Simulation summary

Sc5Sb4S in I4/mmm; r2SCAN+rVV10; density 5.21 g/cm3; energy above the convex hull of competing phases 54 meV per atom; cohesive energy (E_coh) 4.82 eV per atom; DOS at EF 0.26 per eV per atom
MgHfIr2 in Fm-3m; PBEsol; atomic volume 15.8 A^3/atom
Na2ReBr6 in P-31m; r2SCAN+rVV10; formation energy per atom -1.03 eV per atom
C40 niobium disilicide(10-11) in P6_222; r²SCAN; Ead (intact H2O, r2SCAN) -0.29 eV
filled skutterudite Co4SnSb12; r2SCAN+rVV10; formation energy per atom -0.06 eV per atom
Ta4CN in C2/m, Ru in dilute solid solution; r²SCAN; ΔH_sol(Ru) 1.38 eV; Ru solution enthalpy at saturation 1.81 eV; Ru impurity relaxation volume Ω_rel -0.7 Å3
BaMg2In2 in I4/mmm; r²SCAN; magnetic moment per atom 0.00 Bohr magnetons per atom
Hf2CH2 in P-3m1; r²SCAN; bulk elastic modulus 192 GPa
vanadyl selenite(101) in P2_1/c; r²SCAN; E_surf 0.26 J/m^2
Ta44MnB90 in C2/m; r²SCAN; atomic volume 9.1 A^3/atom
Bi4O3(BO3)2(111) in P2_1/c; r²SCAN; E_surf 0.58 J/m^2
Y2ZnSi3 in Fddd; r²SCAN; mean E_vac for a set of vacancies 0.63 eV
MgInGaTe4 in I-4; the study of doping limits (r2SCAN+rVV10, against HSE06's band edges); n-type doping limit below the CBM 0.663 eV; VBM-referenced Fermi energy at the hole-doping limit 0.74 eV
RbTl2In2 in I4/mmm; r2SCAN+rVV10; elongation of the equilibrium crystal habit 1.05; flatness of the equilibrium crystal shape 1; percentage area of the main crystallographic form in the equilibrium habit 29 %; weighted surface energy of the Wulff shape 0.53 J/m^2; formation energy of a 5 nm nanoparticle -0.024 eV per atom; sphericity (Wulff construction) 0.97
Sr2H2Te in P-3m1; HSE06; formation energy per atom -1.07 eV per atom
hcp titanium; PBEsol; atomic volume 16.7 A^3/atom [lab value: volume 17.66 Å³/atom (diffraction)]
Ti3Cr2Ge3 in P6_3/mcm; r²SCAN; formation energy per atom -0.47 eV per atom
Ba7YCu16O16 in I-42m; r2SCANh; calculated band gap 0.00 eV
anatase TiO2 in I41/amd; r2SCAN+rVV10; bulk elastic modulus 201 GPa [lab value: bulk modulus 179 GPa (anatase, single crystal, 298 K, high-pressure single-crystal X-ray diffraction)]
CaTi2SnO6 in Pmn2_1; derived from a search for surface states (r2SCAN) (remark: may differ on a face or cut of like energy); surface band gap as a percentage of the bulk gap at the semi-local level 100 %
manganese(II) selenite in P2_1/c; r2SCAN+U; E_f(V_O) at the surface 2.62 eV
Ba15CaTe8O40 in P1; r2SCANh; calculated band gap with SOC 4.28 eV; density 6.25 g/cm3; energy above the convex hull of competing phases 60 meV per atom
Hf2AuAl3 in R-3m, (10-11) surface; r²SCAN; E_surf 1.79 J/m^2
Ag8HfGe3Se4S8 in Cm; r2SCANh; magnetic moment per atom 0.00 Bohr magnetons per atom